{"compound": "BaCd2P2", "space_group": "P-3m1, trigonal", "system": "(11-20) facet, 4.5 Å thick layer", "experiment": "bulk BaCd2P2 (P-3m1): band gap 1.46 eV (powder, photoluminescence)", "method": "HSE06@PBE", "computed minimum direct band gap [eV]": 1.657}